* ordered ZnS<sub>0.8</sub>Se<sub>0.2</sub> in R3m: PBEsol (remark: without LO-TO splitting) top zone-centre optical mode 335 cm-1
* scheelite LaNbO<sub>4</sub>: PBEsol (remark: without LO-TO splitting) top zone-centre optical mode 792 cm-1 [observed: LaNbO4 (monoclinic fergusonite, C2/c): highest zone-centre phonon = 803.4 cm⁻¹ (powder, 300 K, Raman spectroscopy)]
* Ca2 O4 Sn1 in Pbam: AM05 (remark: without LO-TO splitting) top zone-centre optical mode 590 cm-1
* Mo1 Pd1 Zr2 in P4/mmm: PET-MAD-S 1.6 (machine-learned potential) (remark: without LO-TO splitting) top zone-centre optical mode 208 cm-1
* Fe3Al in Fm-3m, +3.6% biaxial strain in the (111) plane: HSE06 (remark: without LO-TO splitting) top zone-centre optical mode 347 cm-1
* Pd1 Pt1 Zr4 in P4/mmm: HSE06 (remark: without LO-TO splitting) top zone-centre optical mode 235 cm-1
* Cu1 V1 in Pm-3m: r2SCAN (remark: without LO-TO splitting) top zone-centre optical mode 201 cm-1
* Ba1 Sb2 Sn1 Zn1 in Cmc2<sub>1</sub>, at 3 GPa: r2SCAN (remark: without LO-TO splitting) top zone-centre optical mode 162 cm-1
* high-temperature Ru<sub>2</sub>Ge<sub>3</sub>, at 12 GPa: r2SCAN (remark: without LO-TO splitting) top zone-centre optical mode 364 cm-1
* Mo2IrCuAl2 in F222: HSE06 (remark: without LO-TO splitting) top zone-centre optical mode 378 cm-1
* RbHO in Cmc21: PBEsol (remark: without LO-TO splitting) top zone-centre optical mode 3300 cm-1
* In5As4Sb in I-4m2, +2.4% uniaxial strain along [001], other dimensions held: PET-OMAD-S+D3(BJ) (machine-learned potential) (remark: without LO-TO splitting) top zone-centre optical mode 219 cm-1